Simulation summary

According to r2SCAN+rVV10, Ca$_3$S$_5$Sc$_2$ in P6$_3$/mmc has a volume of 20.6 Å³/atom.
According to r2SCAN+rVV10, CdGe$_6$Te$_7$ in R3m has a volume of 27.9 Å³/atom.
When Al2BaO8Si2 (P21/c) is measured, the volume is 14.35 Å³/atom (diffraction). According to r²SCAN, paracelsian (Al$_2$BaO$_8$Si$_2$) has a volume of 14.4 Å³/atom.
According to r2SCAN+rVV10, the (230) surface of HgCd3Se4 in Pmn21 has a surface energy of 0.38 J/m2.
According to r²SCAN, B$_6$Co$_{20}$Zn$_3$ in Fm$\bar{3}$m has a largest atomic moment of 1.79 μB, a magnetisation of 1.15 T, a size of the spin polarisation at Fermi level of 57 % and a lead of parallel spins over the best other order of 58 meV per magnetic atom.
At the r2SCAN+rVV10 level, N$_2$ScZr in R$\bar{3}$m shows a magnetic moment of 0.00 μB/atom.
As measured, Cu2S (chalcocite, P21/c) has a formation enthalpy of -79.5 kJ/mol (298.15 K). At the HSE06 level, Cu$_2$S in Pbcn shows a formation energy of -0.24 eV/atom.
At the HSE06 level, As$_2$Be$_3$Li$_3$P in P4/nmm shows a computed band gap of 1.45 eV.
At the r²SCAN level, AsC$_{12}$Ca$_2$Li in P$\bar{3}$m1 shows a density of 2.74 g/cm³, an energy above competing phases of 7 meV/atom, a cohesive energy of 6.52 eV/atom and a states at Fermi level of 0.18 per eV per atom.
At the r²SCAN level, CuAlSi2As4 in I-4 (temperature: 300) shows a lattice thermal conductivity in its best direction at 300 K by the Boltzmann equation in r2SCAN of 32.52 W/(m K), a mean lattice thermal conductivity with one isotope of each element at 300 K by the Boltzmann equation in r2SCAN of 32.21 W/(m K), a share of the heat-carrying phonons' scattering that is by four-phonon collisions at 300 K by the Boltzmann equation in r2SCAN of 11.2 %, a free path beyond which half of the heat is carried at 300 K by the Boltzmann equation in r2SCAN of 370.4 nm, a lattice thermal conductivity along a at 300 K by the Boltzmann equation in r2SCAN of 32.52 W/(m K) and a lattice thermal conductivity along b at 300 K by the Boltzmann equation in r2SCAN of 32.52 W/(m K).
According to Boltzmann transport at a constant relaxation time (r2SCAN's bands fitted to HSE06's, with spin-orbit coupling), Cu$_2$O$_2$SSc$_2$Se in P4mm (temperature: 600, bands: hse06, doping: 21) has a Seebeck coefficient with 10²¹ electrons per cm³ at 600 K from the bands alone of -139 μV/K, a conductivity mass with 10²¹ electrons per cm³ at 600 K of 1.55 mₑ, a complexity factor with 10²¹ electrons per cm³ at 600 K of 2.3, a peak power factor with electrons at 600 K for 10 fs of 35.1 μW/(cm K²), a peak power factor with electrons at 600 K for 10 fs along the best axis of 38.7 μW/(cm K²) and a ratio of the best axis's peak power factor with electrons at 600 K to the worst axis's at that doping of 1.2.
According to HSEsol, CuGeNaSnTe$_3$ in P6$_3$mc has a computed band gap of 1.34 eV.
At the r²SCAN level, the (100) face of cubic double perovskite AlO$_6$Sr$_2$Ta shows a surface energy of 1.43 J/m2.
According to r²SCAN, Hf3ZrC4 in Cmmm has a computed band gap of 0.00 eV.
According to r²SCAN, the ErNi2P2(116) surface in I4/mmm (spin-paired calculation) has a surface energy of 1.31 J/m2.
According to r2SCAN+U, O$_3$Ti$_2$ in P$\bar{1}$ has a magnetic moment of 0.00 μB/atom.